First-principles data

According to HSE06, the yttrium scandium gallium nitride YScGaN₃ (No. 156) (-3% biaxial strain in the (0001) plane) has a computed direct gap Eg,dir of 2.726 eV.

According to rSCAN, Pt has an average DOS within approximately ±0.2 eV of the Fermi level of 1.780 states/eV per atom and a mean carrier speed at the Fermi energy of 4.221 10⁵ m/s.

At the PBEsol level, Hg2ZnTe3 (C2) shows a shortest Te–X distance (X in the first shell) of 2.638 Å and a maximum distance from Te to its first-shell neighbors of 3.080 Å.

At the PBE level, the strontium hafnium selenide SrHfSe₃ (No. 221) shows a formation energy per atom of -1.5 eV per atom.

At the GW (G0W0@PBE) level, ordered Mg₀.₅Zn₀.₅O (No. 156) shows a computed band gap of 3.4 eV. As measured, Mg0.5Zn0.5O (alloy) has a band gap of 4.5 eV (film).

According to PBEsol, ordered Hf₀.₅Ti₀.₅Si (No. 11) has a unit cell dimension a of 5.098 Å, a unit-cell parameter b of 3.685 Å, a lattice parameter c of 6.674 Å, a density ρ of 7.486 g/cc, a mean distance to the closest neighbouring atom of 2.516 Å and a lattice parameter β (conventional cell) of 91.03 degrees.

At the LDA level, Co4PtGe (P-6m2) shows an average DOS within approximately ±0.2 eV of the Fermi level of 1.332 states/eV per atom, a spin polarization near EF of -54.82 % and a maximum local spin moment of 1.577 μB.

According to PBE, 2H-ZnS (-2% biaxial strain in the (0001) plane) has a strain energy of 7.874 meV per atom and a direction-averaged in-plane stress σip (positive for tension) of -3.054 GPa.

According to PBE, the yttrium scandium aluminum nitride YScAl₄N₆ (No. 8) (-0.75% biaxial strain in the (001) plane) has a directionally averaged hole effective mass (harmonic mean) of 0.481 mₑ, a strain energy of 0.703 meV per atom and a direction-averaged in-plane stress σip (positive for tension) of -1.533 GPa.

According to PBE, Pd2InSb (Pmma) (+2% biaxial strain in the (010) plane) has a computed band gap of 0.0 eV.

According to GFN1-xTB (tight binding), Al₄Ga₄P₇As (No. 156) (+0.5% uniaxial strain along [0001]) has a mean atomic volume of 22 A^3/atom.

According to LDA, the indium aluminum nitride InAl₅N₆ (No. 155) has a computed direct gap Eg,dir of 2.178 eV.

According to LDA, the Mn-Co compound MnCo (No. 187) (+1.5% uniaxial strain along [0001]) has a mean atomic volume of 10 A^3/atom.

At the GFN1-xTB (tight binding) level, the indium gallium aluminum arsenide InGaAl₅As₇ (No. 8) (+1% uniaxial strain along [010]) shows a mean atomic volume of 23 A^3/atom.

At the mBJ level, ordered CdS₀.₈Se₀.₂ (No. 160) (at 2 GPa) shows a directionally averaged hole effective mass (harmonic mean) of 0.601 mₑ.

According to WC, the Co-Fe-Al compound Co₂FeAl (No. 225) has a magnetic moment of 1.2 Bohr magnetons per atom. In the lab, it shows a saturation moment per atom of 1.23 μB (L2_1).

At the PBEsol level, the yttrium scandium indium nitride YSc₂InN₄ (No. 119) shows a density ρ of 5.884 g/cc, a mean distance to the closest neighbouring atom of 2.237 Å, a unit cell dimension a of 4.624 Å, a lattice parameter c of 9.232 Å and an In-site bond length averaged over the 6 nearest neighbours of 2.349 Å.

According to GFN1-xTB (tight binding), the niobium sulfide Nb₅S₄ (No. 87) has an average DOS within approximately ±0.2 eV of the Fermi level of 1.138 states/eV per atom, a Voigt–Reuss–Hill shear modulus of 31.58 GPa, a VRH Young's modulus of 81.20 GPa, an elastic stiffness constant C11 of 95.12 GPa, an elastic stiffness constant C12 of 43.30 GPa and an elastic stiffness constant C13 of 45.30 GPa.

At the optB88-vdW level, the Ta-W-Ni compound TaWNi₆ (No. 187) (remark: doubtful: it includes the strain energy of another functional's geometry) shows a formation energy per atom of -0.2 eV per atom.

At the PBEsol level, TiZrSiGe (No. 6) (+1.5% biaxial strain in the (001) plane, other dimensions held) shows an average DOS within approximately ±0.2 eV of the Fermi level of 0.285 states/eV per atom, a strain energy of 6.759 meV per atom and a direction-averaged in-plane stress σip (positive for tension) of 4.815 GPa.

At the PBE level, the molybdenum ruthenium nitride MoRuN (No. 119) (at 4 GPa) shows an average DOS within approximately ±0.2 eV of the Fermi level of 0.813 states/eV per atom.

At the LDA level, P2TeO8 (C2/m) shows an electron band mass of 0.71 mₑ.

At the PBEsol level, C15 ScAl2 (Fd-3m) shows a mean atomic volume of 18 A^3/atom.

At the optB88-vdW level, the palladium nickel silicide PdNiSi₂ (No. 11) (remark: doubtful: the k-mesh, or the interpolation on it, may be too coarse) shows an average DOS within approximately ±0.2 eV of the Fermi level of 0.325 states/eV per atom.

According to PBE, perovskite MnRbF₃ (No. 221) has a computed band gap of 3.0 eV.

According to PET-MAD-S 1.6+D3(BJ) (machine-learned potential), Na4I3Cl (Pm-3m) has a Voigt–Reuss–Hill shear modulus of 13.29 GPa, a VRH Young's modulus of 32.90 GPa, an elastic stiffness constant C11 of 45.56 GPa, an elastic stiffness constant C12 of 8.58 GPa, an elastic stiffness constant C44 of 10.63 GPa and a ν_VRH of 0.238.

According to rev-vdW-DF2, orthorhombic Sb₂Se₃ (-2.25% biaxial strain in the (100) plane) has a strain energy of 6.741 meV per atom and a direction-averaged in-plane stress σip (positive for tension) of -1.736 GPa.

According to PET-OMat-S (machine-learned potential), the potassium lanthanum magnesium oxide KLaMg₂O₄ (No. 123) (-1.5% biaxial strain in the (001) plane) has a mean atomic volume of 15 A^3/atom.

At the PBE level, the lutetium gallium aluminum nitride LuGaAlN₃ (No. 44) shows a unit cell dimension a of 3.075 Å, a unit-cell parameter b of 4.541 Å, a lattice parameter c of 9.203 Å, a density ρ of 8.107 g/cc and a mean distance to the closest neighbouring atom of 2.096 Å.

At the PBE level, ZnO (F-43m) (+2% biaxial strain in the (111) plane) shows a strain energy of 5.977 meV per atom and a direction-averaged in-plane stress σip (positive for tension) of 4.566 GPa.

According to PBEsol, the yttrium niobium oxide YNbO₄ (No. 115) (at 20 GPa) has a mean atomic volume of 10 A^3/atom. As measured, YNbO4 (C2/c) at ambient pressure has a volume of 12.22 Å³/atom (diffraction).

According to r2SCAN, 4H-GeC (P63mc) (-1% biaxial strain in the (0001) plane) has a directionally averaged hole effective mass (harmonic mean) of 0.438 mₑ, a strain energy of 3.987 meV per atom and a direction-averaged in-plane stress σip (positive for tension) of -5.295 GPa.